DFT results

r2SCAN predicts that the (100) surface of Sr2ScO3F (space group P4/nmm) (6.0 Å film) has an ionization energy of 4.1 eV.

HSE06 gives a neutral Al-on-In antisite in InAl3AsSb3 (space group No. 38) (32-atom cell, from the pure elements) (remark: doubtful: it includes the strain energy of another functional's geometry) a defect formation energy of -0.2 eV.

PBEsol predicts that strontium selenate (SrSeO4) (space group No. 88) has a volume of 14 Å³/atom. When SrSeO4 (P21/c) is measured, the volume is 14.52 Å³/atom (diffraction).

PBEsol predicts that a (010) film of Ca2MnO4 (about 14 Å thick (on the ordered crystal's own axes), with Mg for the outermost Ca) has a net moment of 0.4 μB/atom.